Calculated properties

Task: estimate the HSE06 result for Ba2VO4 (I4/mmm).
Answer: sizes of the largest moments within atomic spheres (V) 0.78 μB

Q: What does HSE06 give for ZnVP2O7 (P-1)?
A: The sizes of the largest moments within atomic spheres (V) is 2.25 μB.

Task: estimate the HSE06 result for CsMo4O4(P3O10)(P2O7)2 (P-1).
Answer: sizes of the largest moments within atomic spheres (Mo) 0.42 μB

Q: What does HSE06 give for C18H12CuN6S4 (P-1)?
A: The sizes of the largest moments within atomic spheres (Cu) is 0.47 μB.

Task: estimate the HSE06 result for Rb2CrI6 (Fm-3m).
Answer: sizes of the largest moments within atomic spheres (Cr) 3.14 μB

Task: estimate the HSE06 result for Ni2RhSe4 (Imma).
Answer: sizes of the largest moments within atomic spheres (Ni) 1.10 μB

Q: What does HSE06 give for Tl2BiW3O12 (R-3m)?
A: The sizes of the largest moments within atomic spheres (Bi) is 0.13 μB and the sizes of the largest moments within atomic spheres (O) is 0.11 μB.

Q: What does HSE06 give for copper(II) hexafluorozirconate (P-1)?
A: The sizes of the largest moments within atomic spheres (Cu) is 0.85 μB.

Q: What does HSE06 give for VAsO2Br (P21/m)?
A: The sizes of the largest moments within atomic spheres (V) is 2.30 μB.

Task: estimate the HSE06 result for Ag7PdF12 (R-3).
Answer: sizes of the largest moments within atomic spheres (Ag) 0.11 μB

Task: estimate the HSE06 result for GaTi4Se4S4 (F-43m).
Answer: sizes of the largest moments within atomic spheres (Ti) 0.59 μB

Q: What does HSE06 give for C5H11MnNO6 (Cc)?
A: The sizes of the largest moments within atomic spheres (Mn) is 4.28 μB.

Q: What does HSE06 give for Na2BaCoV2O8 (P-3)?
A: The sizes of the largest moments within atomic spheres (Co) is 2.63 μB.
In the lab, Na2BaCoV2O8 (P-3m1) shows an ordered moment of 2.2 μB (for Co, 0.3 K, neutron powder diffraction).

Q: What does HSE06 give for LiMnF4 (P21/c)?
A: The sizes of the largest moments within atomic spheres (Mn) is 3.28 μB.

Task: estimate the HSE06 result for Cs2U(BO3)2 (R-3m).
Answer: sizes of the largest moments within atomic spheres (U) 1.70 μB

Task: estimate the HSE06 result for TlMo(AsO4)2 (P-1).
Answer: sizes of the largest moments within atomic spheres (Mo) 0.53 μB